DFT results

crystal & symmetry & system & functional & remark & result & expt. \\
\hline
ordered In0.5Ga0.5Sb & P3m1 & - & PET-OMAD-S (machine-learned potential) & - & atomic volume 31.5 Å³ per atom & - \\
ordered Mg0.5Zn0.5O & Pmc2_1 & +2% uniaxial strain along [100] & PET-MAD-S 1.6 (machine-learned potential) & - & softest optical mode frequency at q = 0 (negative if unstable) 102.4 cm^-1 & - \\
Hf2NbO8Zr & Amm2 & +4.5% shear strain between [001] and [010] & PBEsol & - & energy relative to the unstrained structure 1.894 meV atom⁻¹; shear component of the stress tensor 1.292 GPa & - \\
B1 silver chloride & - & -3% biaxial strain in the (110) plane & GFN1-xTB (tight binding) & - & energy relative to the unstrained structure 6.252 meV atom⁻¹; direction-averaged in-plane stress σip (positive for tension) -1.550 GPa & - \\
CdZnS2 & P3m1 & -4.5% biaxial strain in the (0001) plane & PBE & - & computed band-gap energy 1.07 eV & - \\
YInAlN3 & I4mm & at 7.5 GPa & PBEsol & - & computed Eg^dir 0.912 eV & - \\
ordered Sn0.25Ge0.25Si0.5O2 & C2 & - & PBEsol & - & electron band mass 0.60 m_e & - \\
AgGaSSe & I2_12_12_1 & -1% biaxial strain in the (001) plane & PBE0@PBE & - & computed Eg^dir 2.517 eV & AgGaSSe (alloy, I-42d): band gap 2.33 eV (nanostructure, UV-vis absorption edge extrapolation) \\
BiMg2Rb2Sb & P4mm & - & PBE & - & elastic constant C13 10.59 GPa; elastic constant C33 25.05 GPa; elastic constant C44 9.28 GPa & - \\
B2 TiRu & Pm-3m & -1.2% uniaxial strain along [110] & r2SCAN & - & atomic volume 14.4 Å³ per atom & unstrained TiRu (Pm-3m): volume 14.42 Å³/atom (diffraction) \\
ordered Mg0.25Cd0.25Zn0.5O & R3m & - & PBE+D3(BJ) & - & directionally averaged hole effective mass (harmonic mean) 0.599 m_e & - \\
HfO2 & P42/nmc & - & PET-MAD-S 1.6 (machine-learned potential) & - & atomic volume 11.1 Å³ per atom & HfO2 (P21/c): volume 11.53 Å³/atom (diffraction) \\
BiOF (bismuth oxyfluoride) & Fddd & - & LDA & - & ΔEf -1.85 eV/atom & - \\
AgIn5S8 & F-43m & - & SevenNet-0 (machine-learned potential) & - & atomic volume 23.7 Å³ per atom & - \\
C2InV & R3m & - & PET-OMat-S (machine-learned potential) & - & softest optical mode frequency at q = 0 (negative if unstable) 120.3 cm^-1 & - \\
wurtzite indium nitride & - & - & PBE & - & atomic volume 16.0 Å³ per atom & volume 15.39 Å³/atom (diffraction) \\
Mo3WSe8 & Pmm2 & -1.5% biaxial strain in the (010) plane & CHGNet 0.3.0+D3(BJ) (machine-learned potential) & - & atomic volume 19.5 Å³ per atom & - \\
BaHfSi3O9 & P-6c2 & +1.6% biaxial strain in the (0001) plane, other dimensions held & PBEsol & - & computed Eg^dir 4.753 eV & - \\
ordered HgS0.5Se0.5 & P-4m2 & - & Stillinger-Weber (force field) & - & atomic volume 26.6 Å³ per atom & - \\
LaYO3 (lanthanum yttrium oxide) & P-3m1 & +1.6% biaxial strain in the (0001) plane & LDA & - & energy relative to the unstrained structure 5.814 meV atom⁻¹; direction-averaged in-plane stress σip (positive for tension) 4.015 GPa & - \\
FeLaS3 & R3m & - & PBE & doubtful & density of states within about 0.4 eV of the Fermi energy 0.582 states/eV per atom & - \\
CaF4Mn & I4/mcm & +1.2% biaxial strain in the (001) plane & PBE & - & perpendicular strain ε⊥ along the (001) normal -0.574 % & - \\
ordered Ge1.5Si1.5N4 & Imm2 & +2% biaxial strain in the (001) plane & PBE & - & atomic volume 9.5 Å³ per atom & - \\
NbO6ScSr2 & I4/m & - & WC & - & directionally averaged hole effective mass (harmonic mean) 2.108 m_e & - \\